Formula & Space group & Case & Theory & Remark & Result & measured \\
\hline
GaP & - & -1.5% (001) biaxial strain & PBEsol & - & directionally averaged hole effective mass (harmonic mean) 0.210 mₑ; Hill shear modulus 53.15 GPa; Young's modulus E in the Hill approximation 133.5 GPa; energy relative to the unstrained structure 4.170 meV per atom; mean in-plane stress σ_∥ (positive = tensile) -2.219 GPa & unstrained GaP (F-43m): hole mass 0.6 m_e (single value), shear modulus 55.3 GPa (isotropic average of measured elastic constants), Young's modulus 140 GPa \\
Al2AsSb & P-4m2 & - & PET-OMat-S (machine-learned potential) & - & bulk modulus K 58 GPa & - \\
3R-CaSi2 & R-3m & +1.2% uniaxial strain along [11-20] & PBEsol & doubtful: the k-mesh, or the interpolation on it, may be too coarse & dimensionless electron–phonon coupling λ_el-ph 0.174 & - \\
antifluorite Rb2S & Fm-3m & +1.6% biaxial strain in the (001) plane & PBE & doubtful & directionally averaged hole effective mass (harmonic mean) 2.801 mₑ & - \\
B2 TiRu & - & +2% (110) biaxial strain & PET-OMat-S (machine-learned potential) & - & lowest zone-centre optic mode frequency (negative when imaginary) 191.3 1/cm & - \\
δ-WC & - & -1.2% [0001] uniaxial strain & MACE-MPA-0 (machine-learned potential) & - & energy relative to the unstrained structure 3.531 meV per atom; uniaxial tensile stress (negative in compression) -9.146 GPa & - \\
CdZnTe2 & P3m1 & - & LDA & - & directionally averaged hole effective mass (harmonic mean) 0.183 mₑ & - \\
tetragonal BaO2 & I4/mmm & (001) plane strained biaxially by +2.4%, remaining dimensions unchanged & vdW-DF2 & - & calculated smallest valence-to-conduction band gap at the same k-point 2.717 eV & - \\
Ta3Ni & Pm-3m & - & MACE-MPA-0 (machine-learned potential) & - & V/N 15.9 Å³/atom & - \\
TaP2 & P6/mmm & - & PBEsol & - & calculated bandgap energy 0.00 eV & - \\
matlockite-type CaFCl & - & - & HSE06@PBE & - & calculated smallest valence-to-conduction band gap at the same k-point 7.329 eV & - \\
antifluorite Li2S & - & - & PBEsol & - & Poisson's ratio (Voigt–Reuss–Hill average) 0.185; aggregate compressional wave velocity V_P 7.190 km/s; polycrystalline shear wave velocity 4.470 km/s; Debye temperature from elastic wave velocities 594.2 K & - \\